First-principles data

| compound | symmetry | system | theory | atomic volume [A^3/atom] | observed |
|---|---|---|---|---|---|
| lithium palladium arsenide LiPdAs | P6₃/mmc | - | r2SCAN | 15.2 | - |
| chromium iron phosphide CrFeP₄ | P2/m | - | r2SCAN | 13.7 | - |
| CuScS2 | Cm | no spin | r2SCAN | 18.4 | CuScS2 (P3m1): volume 18.40 Å³/atom (diffraction) |
| sodium silicide NaSi₆ | Cmcm | - | r2SCAN | 19.0 | - |
| K₃Au₅ intermetallic | P6̄m2 | - | r2SCAN | 25.5 | - |
| pyrochlore Lu₂V₂O₇ | - | - | PBE0 | 11.0 | - |
| YNi2Al5 | Immm | - | PBE | 16.4 | - |
| Nb₅Ni₂Os₁₁ intermetallic | Cmmm | - | r2SCAN | 14.7 | - |
| Cu2TiF8 | P-1 | - | r²SCAN+U | 14.7 | - |
| silver gold fluoride AgAuF₅ | P2/c | - | r2SCAN | 15.8 | - |
| EuBeSiO₄ | I4̄ | - | r2SCAN | 12.4 | - |
| potassium zirconium selenide K₄ZrSe₄ | P4̄2₁c | no spin | PBE | 36.1 | - |
| Tm2Cu3Be | P63/mmc | - | r2SCAN | 15.6 | - |
| lithium copper iron fluoride LiCuFeF₆ | P4₂nm | - | r²SCAN+U | 10.9 | - |
| U₅N₄S | P6₃/mmc | - | r2SCAN | 16.0 | - |
| potassium palladium telluride K₂PdTe | Cmcm | - | r2SCAN | 31.3 | - |